First-principles data

Fe3Co2Pt4Ni (space group Pmm2), (110) surface, 6.4 Å film / DFT-PBEsol / γ_surf 2.12 J/m²
SrLi2AlSe4 (space group #23) / DFT-PBEsol / lattice parameter along the a axis 6.944 Å / unit cell dimension b 6.947 Å / c-axis lattice parameter 7.668 Å / density 3.989 g/cm³ / mean NN distance 2.530 Å / mean bond length at the Li site for 5-fold coordination 2.828 Å
BaSr3Si6 (space group #38) / DFT-r2SCAN / formation energy from the elements -0.45 eV atom⁻¹
SrAgZn2In (space group #44) / DFT-PBEsol (remark: without LO-TO splitting) / highest Γ-point phonon frequency 176 cm^-1
NbCu2 (space group P63/mmc) / r2SCAN+SOC / density of states within about 0.4 eV of the Fermi energy 1.052 states/eV per atom
UAs (space group Fm-3m), (001) surface, 11.4 Å film / DFT-PBEsol / γ_surf 1.10 J/m²
Ni3B (space group #63), (100) surface plane, 6.8 Å thick film / DFT-HSE06 / electron work function 4.71 eV
RbKAg2Cl6 (space group #2) / BEEF-vdW / formation energy from the elements -1.16 eV atom⁻¹
rhombohedral Bi2Te3 (space group #166), 2D form, thickness 1 layer / DFT (LDA) / orientationally averaged effective hole mass (harmonic average) 0.483 m0
HfCo6Zn5 (space group #65), (010) surface plane, 18.2 Å thick film / MACE-MPA-0 (machine-learned potential) / γ_surf 1.59 J/m²
MnBi2Te4 (space group #2) / mBEEF (remark: not the ground state) / maximum spin magnetic moment on a single atom 4.327 Bohr magnetons [expt.: MnBi2Te4 (R-3m): ordered moment 4.04 μB (for Mn, 10 K, neutron powder diffraction)]
cubic SrFeO3, Zr replacing Sr (ZrSr), 25% Zr doping / DFT-PBEsol / density of states within about 0.4 eV of the Fermi energy 0.428 states/eV per atom / spin polarization near EF -48.27 % / total magnetic moment per cell 12.48 Bohr magnetons / maximum spin magnetic moment on a single atom 2.530 Bohr magnetons
Sc5S7 (space group #12), neutral S vacancy (VS) (site 4 of 4), 36-atom supercell / DFT-r2SCAN / avg. 1NN radial relaxation around the defect (+ outward, − inward) 0.175 Å / maximum host-atom displacement 0.186 Å
LiAuH2 (space group #166), (11-20) surface plane, 14.1 Å thick film / DFT-r2SCAN / E_vac − E_VBM 4.90 eV
Ca4Pt3Ag (space group #166), neutral Ca-on-Ag antisite (CaAg), 32-atom supercell / N12 / density of states within about 0.4 eV of the Fermi energy 0.363 states/eV per atom
PbCd3S4 (space group #8), (010) surface plane, 4.2 Å thick film / DFT (LDA) / E_vac − E_VBM 5.92 eV
AgSbGa2S5, Sn replacing Sb (SnSb) in a sheet, 1-in-4 replacement / DFT-HSE06 (remark: doubtful) / electron work function 4.36 eV
Ba3Al2Sn2 (space group #71), (100) surface plane, 6.9 Å thick film / DFT-PBEsol / γ_surf 0.77 J/m²
Sr2Zn4GeSi3 (space group #115), In replacing Si (InSi) (4-fold site), 1-in-12 replacement / SCAN+rVV10 (remark: doubtful) / density of states within about 0.4 eV of the Fermi energy 0.184 states/eV per atom
Cu2ZnSiS4 (space group Pmn21) / DFT-r2SCAN / volume per atom 17.9 Å^3/atom [expt.: volume 18.26 Å³/atom (296 K, diffraction)]
TiNbPdZn (space group #99), (110) surface plane, 7.9 Å thick film / DFT-r2SCAN / mean NN distance 2.660 Å / z_max − z_min of the slab's atomic positions 6.004 Å / min. internuclear distance 2.621 Å
Nb6RuAu (space group #200), neutral Au-on-Ru antisite (AuRu), 32-site supercell, all Δμ = 0 relative to the elemental phases / DFT-PBEsol / formation energy E_f 0.29 eV
Pb2Sn4S3Se3 (space group P-3m1), (10-10) surface, 10.8 Å film / DFT-HSE06 / calculated direct band gap 0.740 eV
Zr4S5SeTe2 (space group #6), 2D form, thickness 1 layer / HSE06+D3(BJ) (remark: doubtful: this k-mesh is coarse for a metal) / E_vac − E_VBM 5.48 eV